DFT results

Ruddlesden-Popper Sr₂TiO₄, +1% biaxial strain in the (110) plane | DSH | calculated bandgap 4.68 eV; vs lab value: unstrained Sr2TiO4 (I4/mmm): band gap 3.25 eV (powder, photoelectrochemical photocurrent spectrum)
Ag1 Al1 Cu1 (space group P-3m1), on the lattice of PtCuAl | DFT-r2SCAN | DOS within ~0.2 eV of E_F 0.205 states/eV per atom | directionally averaged bare plasma frequency 8.043 eV | free-carrier plasma energy in the ab plane 8.382 eV | Drude plasma energy ħω_p along the c axis 7.316 eV | mean ρ_0 × λ over crystal directions 9.883 10⁻¹⁶ Ω m² | ρλ figure of merit for basal-plane transport 9.114 10⁻¹⁶ Ω m²
F6 Fe1 In1 (space group P-1), -1.5% uniaxial strain along [11-20] | DFT-HSE06 | atomic volume 14.7 Å³/atom
AlSn3C3N (space group Pm) | DFT-r2SCAN | ΔH_f 0.29 eV atom⁻¹
Ba1 F6 K1 La1 (space group P3) | DFT-HSE06 | incompressibility 50 GPa
Hg1 N2 Si1 (space group I-42d) | DFT-PBEsol | atomic volume 12.1 Å³/atom
ScGe (space group Cmcm), +4.5% shear strain between [001] and [100] | DFT-HSE06 (remark: without LO-TO splitting) | top zone-centre optical mode 293 cm^-1
HfMo2O8 (space group P-3m1), -3.6% biaxial strain in the (0001) plane | HSE06+D3 | lattice constant a 5.615 Å | cell length c 6.512 Å | theoretical density 4.654 g/cc | mean nearest-neighbor separation 1.763 Å | distance from molybdenum to the closest atom in its first coordination shell 1.694 Å | maximum first-shell Mo–neighbour separation r_max 1.764 Å
BaIrGe (space group P4/nmm), +1.5% biaxial strain in the (001) plane | DFT-PBEsol (remark: without LO-TO splitting) | top zone-centre optical mode 228 cm^-1
Ac1 Cl1 S1 (space group F-43m) | PET-OMat-S (machine-learned potential) | lowest zone-center optical phonon frequency (negative if imaginary) 144.5 cm^-1
Cu1 Pd1 Ti2 (space group P4/mmm), on the lattice of Sc2PdCu | DFT-PBEsol | net spin moment 0.27 μB/atom
Rb2CdF2I2 (space group I4/mmm), -0.5% biaxial strain in the (001) plane | CAM-B3LYP | calculated bandgap 6.42 eV
Hg2 Mg2 S1 Se3 (space group P3m1) | LDA+SOC (remark: without LO-TO splitting) | top zone-centre optical mode 351 cm^-1
N3 P1 Sr4 (space group Cm) | DFT-HSE06 | ΔH_f -0.53 eV atom⁻¹
Ba2 Br6 Na1 Tl1 (space group R3) | DFT-PBEsol | atomic volume 38.5 Å³/atom
SiC3N4 (space group Pm) | r2SCAN+D3(BJ) | ΔH_f 0.21 eV atom⁻¹